{"formula": "rhombohedral ZrV4Ni5Sn5", "sg": "R3m", "xc": "GGA-PBE", "largest atomic spin magnetic moment [Bohr magnetons]": 1.120}
{"formula": "tetragonal MnS", "sg": "I-4m2", "case": "-2.25% biaxial strain in the (001) plane, other dimensions held", "xc": "GGA-PBE", "largest atomic spin magnetic moment [Bohr magnetons]": 3.928, "strain energy [meV/atom]": 8.561, "average in-plane stress (tensile positive) [GPa]": -2.896, "measured": "unstrained MnS (α, Fm-3m): ordered moment = 5 μB (for Mn, low temperature, neutron diffraction)"}
{"formula": "CsRbCr2F10", "sg": "P21", "xc": "PBE+U", "largest atomic spin magnetic moment [Bohr magnetons]": 2.020}
{"formula": "monoclinic LiCa2V3O9", "sg": "C2", "xc": "r²SCAN", "largest atomic spin magnetic moment [Bohr magnetons]": 0.950}
{"formula": "orthorhombic CaFe2Nb2O9", "sg": "Cmc21", "xc": "PBE+U", "largest atomic spin magnetic moment [Bohr magnetons]": 4.220}
{"formula": "Fe2S3O9", "sg": "P63/m", "xc": "r²SCAN", "largest atomic spin magnetic moment [Bohr magnetons]": 4.130}
{"formula": "Li2MnV3O8", "sg": "P63mc", "case": "+3% shear strain between [1-100] and [0001]", "xc": "GGA-PBE", "largest atomic spin magnetic moment [Bohr magnetons]": 3.610, "strain energy [meV/atom]": 0.568, "shear stress [GPa]": 0.612}
{"formula": "tetragonal GdRuSn4", "sg": "I4/mcm", "xc": "PBE+U", "largest atomic spin magnetic moment [Bohr magnetons]": 6.950}
{"formula": "rhombohedral SrFe2Mn2O8", "sg": "R-3", "xc": "PBE+U", "largest atomic spin magnetic moment [Bohr magnetons]": 4.130}
{"formula": "CoVO2F2", "sg": "Ama2", "xc": "r²SCAN", "largest atomic spin magnetic moment [Bohr magnetons]": 2.730}
{"formula": "orthorhombic Na2FeO4", "sg": "Cmcm", "xc": "GGA-PBEsol", "largest atomic spin magnetic moment [Bohr magnetons]": 1.256}
{"formula": "VSe", "sg": "Cmcm", "xc": "GGA-PBE", "largest atomic spin magnetic moment [Bohr magnetons]": 2.044}
{"formula": "orthorhombic MnTiO4", "sg": "Cmmm", "case": "+1.6% biaxial strain in the (100) plane", "xc": "DFT-LDA", "largest atomic spin magnetic moment [Bohr magnetons]": 2.495, "strain energy [meV/atom]": 8.723, "average in-plane stress (tensile positive) [GPa]": 9.373}
{"formula": "rhombohedral Zr2V3N5", "sg": "R-3m", "xc": "GGA-PBE", "remark": "doubtful", "largest atomic spin magnetic moment [Bohr magnetons]": 0.532}
{"formula": "monoclinic H4CoO2BrCl", "sg": "Cm", "xc": "HSE", "largest atomic spin magnetic moment [Bohr magnetons]": 2.707}
{"formula": "pyrophanite (MnTiO3)", "sg": "R-3", "xc": "AM05", "largest atomic spin magnetic moment [Bohr magnetons]": 4.246, "measured": "ordered moment = 4.529 μB (for Mn, 5 K, neutron powder diffraction)"}